Simulation summary

According to PBEsol, AgCuI₂ in P3m1 has an E_form of -0.30 eV/atom.
At the PBE+U level, F₆FeKNi in C2/c shows a mean atomic volume of 15.6 Å³/atom.
According to PBEsol, Li₂O₆WZr in R3 ((0001) plane strained biaxially by -1%) has a calculated minimum vertical band gap of 3.271 eV.
Experiment gives TaC (Fm-3m) a formation enthalpy of -142 kJ/mol (298 K). According to TPSS, WC-type tantalum monocarbide (remark: doubtful: it includes the strain energy of another functional's geometry) has an E_form of -0.29 eV/atom.
According to PBEsol, CdHg₄InSr₂ in R-3m (ε_[1-100] = +1.6%, uniaxial) has an electronic DOS in a window of about ±0.2 eV centered on the Fermi energy of 0.439 states/eV per atom, an E(ε) − E(0) of 0.644 meV per atom and a uniaxial stress (tension positive) of 0.516 GPa.
At the HSE06@PBE level, CaP₂Zn₂ in P-3m1 shows a calculated VBM–CBM gap of 1.58 eV.
When unstrained ZrSe3 (P21/m) is measured, the volume is 23.74 Å³/atom (diffraction). According to PBE+D3(BJ), zirconium triselenide in P2₁/m (ε_[010] = -1%, uniaxial) has a mean atomic volume of 22.8 Å³/atom.
At the PBEsol level, Ti5Ge3 in P63/mcm (-1% biaxial strain in the (11-20) plane) shows an E(ε) − E(0) of 3.386 meV per atom and a ⟨σ_∥⟩ (tension positive) of -2.845 GPa.
According to SCAN, antiperovskite CCo₃Sn (spin-polarized, FM) (remark: doubtful) has a mean atomic volume of 11.1 Å³/atom.
At the WC level, GaAlO3 in Pm-3m shows a mean atomic volume of 9.7 Å³/atom.
When CuI (F-43m) at ambient pressure is measured, the volume is 29.08 Å³/atom (diffraction). According to GFN1-xTB (tight binding), zinc-blende cuprous iodide (at 8 GPa) has a mean atomic volume of 26.5 Å³/atom.
At the PBE level, In₃LiP₄Sr in P-43m shows an E_form of -0.42 eV/atom.
At the PBE level, Ga₂LaLuO₆ in P4/mmm shows an electron band mass of 0.61 mₑ.
At the PBEsol level, CdGePSb in R3m shows a unit-cell parameter a of 4.150 angstrom, a unit-cell edge length c of 21.57 angstrom, a mass density of 5.229 g/cm3 and a ⟨d_NN⟩ of 2.535 angstrom.
According to rev-vdW-DF2, WZrSe3Te in P3m1 has a mean atomic volume of 23.9 Å³/atom.
At the MACE-MPA-0 (machine-learned potential) level, Cd₃O₄Zn in P-6m2 shows an E_form of -1.18 eV/atom.
At the PBEsol level, Bi₄BrNO₄ in C2/m (ε_[010] = -3%, uniaxial) shows an E(ε) − E(0) of 6.594 meV per atom and a uniaxial stress (tension positive) of -3.842 GPa.
According to MACE-MPA-0 (machine-learned potential), Fe7Pd in Im-3m has a bulk modulus of 183 GPa.
According to PBE, BaSrZrTiO6 in Pmmm has a calculated minimum vertical band gap of 2.359 eV.
At the PBE level, Ga₄HgS₈Zn in C2 (at 3 GPa) shows a longest S–neighbour distance in the first coordination sphere of 2.532 angstrom and a ΔV/V of -6.201 %.
According to PBE, a 2D sheet of Bi₂SeTe₂ has a hole conductivity effective mass (directional harmonic mean) of 0.524 mₑ.
At the AM05 level, IrCo in R-3m (+1.6% uniaxial strain along [11-20], other dimensions held) (remark: not the ground state) shows an electronic DOS in a window of about ±0.2 eV centered on the Fermi energy of 1.400 states/eV per atom, an avg. Fermi velocity v_F of 3.936 10⁵ m/s, a degree of spin polarisation around E_F of -8.29 %, a maximum site-projected spin moment of 1.359 μB, an E(ε) − E(0) of 5.596 meV per atom and a uniaxial stress (tension positive) of 8.888 GPa.
According to PBE, Al₄Pd₄SrZr in P4mm has an E_form of -0.70 eV/atom.
At the AM05 level, CGeOPb in P3m1 (remark: doubtful) shows an electronic DOS in a window of about ±0.2 eV centered on the Fermi energy of 0.170 states/eV per atom.
According to optB88-vdW, lithium aluminum selenide in R-3m (remark: without LO-TO splitting) has a maximum zone-center phonon frequency (no LO-TO splitting) of 403 1/cm.
At the PBEsol level, Cu3Zn2Al5 in Cm (+1.2% uniaxial strain along [001]) shows a longest Zn–neighbour distance in the first coordination sphere of 2.787 angstrom and a mean transverse normal strain of -0.434 %.
At the PET-OMat-S+D3(BJ) (machine-learned potential) level, Cs4Au6S5 in P31m (-1% uniaxial strain along [11-20]) shows an E(ε) − E(0) of 0.086 meV per atom and a uniaxial stress (tension positive) of -0.113 GPa.
According to GW (G0W0@PBE), Al₂InP₂Sb in P3m1 has a calculated minimum vertical band gap of 1.245 eV.
According to RPBE, GeO₈Si₂Sn in Pmmm has an electron band mass of 0.28 mₑ.
According to optB88-vdW, As₄In₂N₃Sb₃ in P3m1 has an electronic DOS in a window of about ±0.4 eV centered on the Fermi energy of 0.426 states/eV per atom.
According to PET-MAD-S 1.6+D3(BJ) (machine-learned potential), Al₈S₂Se₃Te₃ in Pm has a mean atomic volume of 26.6 Å³/atom.
When TiS2 (C6 (CdI2 type), P-3m1) is measured, the electron mass is 1.5 m_e (9e+20 carriers per cm³, 298 K, n-type, slightly Ti-rich). According to GFN1-xTB (tight binding), titanium(IV) sulfide in I-42d (remark: doubtful: it relaxed to a cell whose proportions differ from the given one's by over 8%) has an electron band mass of 2.65 mₑ.